Compound & Space group & Theory & Result & experiment \\
\hline
CsHgF$_{4}$ & #15 & r2SCAN shifted to the HSE06 gap & refractive index approximately perpendicular to (001) at a wavelength of 589 nm 1.51; n(589 nm) at 4° from the a axis 2.02; refractive index along the b axis at 589 nm 2.10 & - \\
AuScS$_{2}$ & #166 & r2SCAN shifted to the HSE06 gap & ordinary index n$_{o}$ at 589 nm (E ⊥ c) 2.64; refractive index n$_{c}$ at 589 nm 2.95 & - \\
La$_{2}$TiP$_{2}$N$_{6}$ & #166 & r2SCAN shifted to the HSE06 gap & ordinary index n$_{o}$ at 589 nm (E ⊥ c) 2.97; refractive index n$_{c}$ at 589 nm 2.84 & - \\
Ca$_{2}$YVO$_{6}$ & #14 & r2SCAN shifted to the HSE06 gap & 589 nm index of refraction with vibration direction approximately normal to (100) 2.36; refractive index n for 589 nm light polarised at 7° to the c axis 2.39; refractive index along the b axis at 589 nm 2.40 & - \\
BaAl4As2O12 & I4/m & r2SCAN shifted to the HSE06 gap & ordinary index n$_{o}$ at 589 nm (E ⊥ c) 1.79; refractive index n$_{c}$ at 589 nm 1.82 & - \\
KLiPdF$_{6}$ & #149 & r2SCAN shifted to the HSE06 gap & ordinary index n$_{o}$ at 589 nm (E ⊥ c) 1.60; refractive index n$_{c}$ at 589 nm 1.57 & - \\
CrVO$_{5}$ & #62 & r2SCAN+U shifted to the HSE06 gap & refractive index along the a axis at 589 nm 2.58; refractive index along the b axis at 589 nm 2.76; refractive index n$_{c}$ at 589 nm 2.63 & - \\
AgCoF$_{4}$ & #2 & r2SCAN+U shifted to the HSE06 gap & 589 nm index of refraction with vibration direction approximately normal to (100) 2.16; refractive index n for 589 nm light polarised at 35° to the c axis 2.47; refractive index at 589 nm in a direction 25° from the b axis 3.41 & - \\
Na4Sr2GeP4 & Cc & r2SCAN+rVV10 shifted to the HSE06 gap & n(589 nm) at 20° from the a axis 2.84; refractive index n for 589 nm light polarised at 21° to the c axis 2.93; refractive index along the b axis at 589 nm 2.94 & - \\
RuCd$_{2}$F$_{8}$ & C2/m & r2SCAN shifted to the HSE06 gap & refractive index n$_{c}$ at 589 nm 1.63; refractive index along the b axis at 589 nm 1.67; refractive index along the a axis at 589 nm 1.68 & - \\
Sr$_{5}$Cr$_{3}$O$_{12}$Cl & #173 & r2SCAN+U shifted to the HSE06 gap & ordinary index n$_{o}$ at 589 nm (E ⊥ c) 1.99; refractive index n$_{c}$ at 589 nm 1.98 & - \\
orthorhombic LiCuVO$_{4}$ & - & r2SCAN shifted to the HSE06 gap & refractive index along the a axis at 589 nm 2.19; refractive index along the b axis at 589 nm 2.26; refractive index n$_{c}$ at 589 nm 2.07 & - \\
C10H14N4O2 & Cc & r2SCAN+rVV10 shifted to the HSE06 gap & refractive index n for 589 nm light polarised at 36° to the c axis 1.72; refractive index along the b axis at 589 nm 1.74; n(589 nm) at 50° from the a axis 1.78 & - \\
CsSrPdF6 & Imma & r2SCAN shifted to the HSE06 gap & refractive index along the a axis at 589 nm 1.61; refractive index along the b axis at 589 nm 1.85; refractive index n$_{c}$ at 589 nm 1.62 & - \\
YGaI4 & C2/m & r2SCAN+rVV10 shifted to the HSE06 gap & n(589 nm) for E ⊥ bc 2.29; refractive index along the b axis at 589 nm 2.41; refractive index n$_{c}$ at 589 nm 2.58 & - \\
Ag$_{2}$TeCl$_{6}$ & #148 & r2SCAN+rVV10 shifted to the HSE06 gap & ordinary index n$_{o}$ at 589 nm (E ⊥ c) 2.37; refractive index n$_{c}$ at 589 nm 2.26 & - \\
MgH2 & Pbca & r2SCAN shifted to the HSE06 gap & refractive index along the a axis at 589 nm 2.08; refractive index along the b axis at 589 nm 2.06; refractive index n$_{c}$ at 589 nm 2.05 & MgH2 (alpha, rutile type, P42/mnm): refractive index = 1.95 (at 589.3 nm, in the basal plane, optical measurement), refractive index = 1.96 (at 589.3 nm, along c, optical measurement) \\
Cs$_{4}$CdBi$_{2}$ & #166 & r2SCAN+rVV10 shifted to the HSE06 gap & ordinary index n$_{o}$ at 589 nm (E ⊥ c) 2.80; refractive index n$_{c}$ at 589 nm 4.88 & - \\
Péligot's salt (KCrO$_{3}$Cl) & - & r2SCAN shifted to the HSE06 gap & n(589 nm) for E ⊥ bc 1.88; refractive index along the b axis at 589 nm 1.94; refractive index n$_{c}$ at 589 nm 1.94 & - \\
Ca$_{3}$In$_{2}$Cl$_{8}$ & #12 & r2SCAN+rVV10 shifted to the HSE06 gap & refractive index n$_{c}$ at 589 nm 1.82; refractive index along the b axis at 589 nm 1.82; n(589 nm) for E ⊥ bc 1.83 & - \\
C$_{8}$H$_{5}$NO$_{6}$ & #15 & r2SCAN+rVV10 shifted to the HSE06 gap & refractive index n for 589 nm light polarised at 45° to the c axis 1.58; n(589 nm) at 35° from the a axis 1.88; refractive index along the b axis at 589 nm 1.89 & - \\
C$_{14}$H$_{16}$CoO$_{9}$ & #2 & r2SCAN+rVV10 shifted to the HSE06 gap & n(589 nm) at 50° from the a axis 1.51; refractive index at 589 nm in a direction 43° from the b axis 1.80; refractive index n for 589 nm light polarised at 32° to the c axis 1.92 & - \\
AcBiAs$_{2}$ & #6 & r2SCAN+rVV10 shifted to the HSE06 gap & refractive index along the b axis at 589 nm 3.73; n(589 nm) at 14° from the a axis 4.33; refractive index n for 589 nm light polarised at 19° to the c axis 5.82 & - \\
LiZr$_{2}$N$_{3}$ & #71 & r2SCAN shifted to the HSE06 gap & refractive index along the a axis at 589 nm 3.31; refractive index along the b axis at 589 nm 3.10; refractive index n$_{c}$ at 589 nm 3.02 & - \\
C$_{15}$H$_{12}$FN$_{3}$O$_{2}$ & #2 & r2SCAN+rVV10 shifted to the HSE06 gap & n(589 nm) at 52° from the a axis 1.58; refractive index n for 589 nm light polarised at 34° to the c axis 1.98; refractive index at 589 nm in a direction 37° from the b axis 2.01 & - \\
C$_{4}$H$_{4}$O$_{4}$Br$_{2}$ & #15 & r2SCAN+rVV10 shifted to the HSE06 gap & n(589 nm) at 14° from the a axis 1.67; refractive index along the b axis at 589 nm 1.73; refractive index n for 589 nm light polarised at 13° to the c axis 1.87 & - \\
KCuZnS$_{2}$ & #67 & r2SCAN shifted to the HSE06 gap & refractive index along the a axis at 589 nm 2.30; refractive index along the b axis at 589 nm 2.17; refractive index n$_{c}$ at 589 nm 2.27 & - \\
RbBaUS4 & I4mm & r2SCAN+rVV10 shifted to the HSE06 gap & ordinary index n$_{o}$ at 589 nm (E ⊥ c) 2.53; refractive index n$_{c}$ at 589 nm 2.55 & - \\
C$_{11}$H$_{9}$N$_{5}$O$_{8}$ & #9 & r2SCAN+rVV10 shifted to the HSE06 gap & n(589 nm) at 13° from the a axis 1.69; refractive index n for 589 nm light polarised at 19° to the c axis 2.29; refractive index along the b axis at 589 nm 2.32 & - \\
Bi$_{2}$AuF$_{12}$ & #2 & r2SCAN+rVV10 shifted to the HSE06 gap & refractive index n for 589 nm light polarised at 12° to the c axis 1.90; n(589 nm) at 12° from the a axis 1.99; n(589 nm, E nearly ⊥ ac) 2.19 & - \\
AcPdTaO$_{6}$ & #163 & r2SCAN shifted to the HSE06 gap & ordinary index n$_{o}$ at 589 nm (E ⊥ c) 2.35; refractive index n$_{c}$ at 589 nm 2.19 & - \\
AcScUO$_{6}$ & #163 & r2SCAN shifted to the HSE06 gap & ordinary index n$_{o}$ at 589 nm (E ⊥ c) 2.06; refractive index n$_{c}$ at 589 nm 1.95 & - \\